Mg₄SeTe₃ (space group No. 6) by DFT-r2SCAN (remark: without LO-TO splitting) => highest-frequency Γ mode without LO–TO splitting 286 cm-1
CuRu₃ (space group No. 25) by PET-OMat-S (machine-learned potential) (remark: without LO-TO splitting) => highest-frequency Γ mode without LO–TO splitting 253 cm-1
Ru₂MoZrN₂ (space group No. 99) by MACE-MPA-0 (machine-learned potential) (remark: without LO-TO splitting) => highest-frequency Γ mode without LO–TO splitting 526 cm-1
Ag3Cu3Sn2 (space group Pm) by PET-OMat-S (machine-learned potential) (remark: without LO-TO splitting) => highest-frequency Γ mode without LO–TO splitting 175 cm-1
CdPtF6 (space group R-3) by DFT-PBE (remark: without LO-TO splitting) => highest-frequency Γ mode without LO–TO splitting 576 cm-1
Mg2CrO4 (space group I4/mmm) by MACE-MPA-0 (machine-learned potential) (remark: without LO-TO splitting) => highest-frequency Γ mode without LO–TO splitting 731 cm-1
full-Heusler AlFe₂V, (110) biaxial strain, ε = +2% by DFT-r2SCAN (remark: without LO-TO splitting) => highest-frequency Γ mode without LO–TO splitting 392 cm-1
Sr₂OI₂ (space group No. 65) by DFT-PBEsol (remark: without LO-TO splitting) => highest-frequency Γ mode without LO–TO splitting 360 cm-1
SnSi₇ (space group No. 38) by CHGNet 0.3.0 (machine-learned potential) (remark: without LO-TO splitting) => highest-frequency Γ mode without LO–TO splitting 373 cm-1
MoWSSe₃ (space group No. 8) by PET-OMat-S+D3(BJ) (machine-learned potential) (remark: without LO-TO splitting) => highest-frequency Γ mode without LO–TO splitting 398 cm-1
Zr₂CaBaO₆ (space group No. 38) by SevenNet-0 (machine-learned potential) (remark: without LO-TO splitting) => highest-frequency Γ mode without LO–TO splitting 751 cm-1
Ge₅Si₃ (space group No. 156), +2.4% [1-100] uniaxial strain by PET-MAD-S 1.6 (machine-learned potential) (remark: without LO-TO splitting) => highest-frequency Γ mode without LO–TO splitting 475 cm-1
In₂PAs (space group No. 115) by DFT-PBE (remark: without LO-TO splitting) => highest-frequency Γ mode without LO–TO splitting 279 cm-1
willemite-II Si₃N₄, under an applied pressure of 20 GPa by DFT-PBE (remark: without LO-TO splitting) => highest-frequency Γ mode without LO–TO splitting 989 cm-1 [experimental value: Si3N4 (P63/m) at ambient pressure: highest zone-centre phonon = 1047 cm⁻¹ (Raman)]
Sb₂STe₂ (space group No. 160), +1% (0001) biaxial strain, out-of-plane dimension fixed by PET-MAD-S 1.6+D3(BJ) (machine-learned potential) (remark: without LO-TO splitting) => highest-frequency Γ mode without LO–TO splitting 231 cm-1
Cd₃Pd (space group No. 221), +1.5% [001] uniaxial strain by DFT-PBEsol (remark: without LO-TO splitting) => highest-frequency Γ mode without LO–TO splitting 160 cm-1
hexagonal CdSe by AM05 (remark: without LO-TO splitting) => highest-frequency Γ mode without LO–TO splitting 181 cm-1
CdS (space group No. 194), +2% [11-20] uniaxial strain by DFT-PBEsol (remark: without LO-TO splitting) => highest-frequency Γ mode without LO–TO splitting 262 cm-1 [experimental value: CdS (F-43m): highest zone-centre phonon = 246 cm⁻¹ (film, 4.1 nm, 100 K, in situ resonant Raman)]
Ge₂BiInS₅ (space group No. 156) by rVV10 (remark: without LO-TO splitting) => highest-frequency Γ mode without LO–TO splitting 274 cm-1
YInN₂ (space group No. 160) by WC (remark: without LO-TO splitting) => highest-frequency Γ mode without LO–TO splitting 554 cm-1
zinc-blende ZnS, [001]–[110] shear strain: +2.25% by DFT-PBEsol (remark: without LO-TO splitting) => highest-frequency Γ mode without LO–TO splitting 282 cm-1 [experimental value: unstrained ZnS (F-43m): highest zone-centre phonon = 277.5 cm⁻¹ (16 K, Raman scattering)]
NbSe₂, 2D slab, ε_biax = +2.4% in plane by DFT-PBEsol (remark: without LO-TO splitting) => highest-frequency Γ mode without LO–TO splitting 274 cm-1
Nb₂TaK₃O₉ (space group No. 65) by MACE-MPA-0 (machine-learned potential) (remark: without LO-TO splitting) => highest-frequency Γ mode without LO–TO splitting 825 cm-1
MnCuBaYO₅ (space group No. 99) by CHGNet 0.3.0 (machine-learned potential) (remark: without LO-TO splitting) => highest-frequency Γ mode without LO–TO splitting 453 cm-1